Calculated properties

1. SnNb3 (No. 221): PBEsol formation enthalpy -0.13 eV atom⁻¹; vs experiment: NbSn0.3333 (alloy, Pm-3n): formation enthalpy -21.59 kJ/mol (298 K, Knudsen effusion mass spectrometry at high temperature)